compound, symmetry, system, experimental value, functional, average volume per atom [Å3/atom]
InCuSe, Cmme, -, InCuSe (F-43m): volume = 16.16 Å³/atom (diffraction), LDA, 28.3
ordered Ge0.375Si0.625, Amm2, -0.8% strain applied along the [010] axis, -, LDA, 20.5
Zn3GeO4, Cm, pressurized to 4 GPa, -, PET-OMat-S (machine-learned potential), 12.8
Co2PdNi, Pmmm, -, -, PET-OMat-S (machine-learned potential), 12.1
ZrSi, Cmmm, -, ZrSi (Cmcm): volume = 17.49 Å³/atom (diffraction), LDA, 17.1
CuAu-ordered GaAlAs2, P-4m2, +1% uniaxial strain along [001], -, PBE+D3(BJ), 23.0
BiSbSeTe2, R3m, ε_biax = -0.75% in the (0001) plane, -, PBE+D3(BJ), 30.5
InGa4As5, R3m, -, -, GFN1-xTB (tight binding), 24.3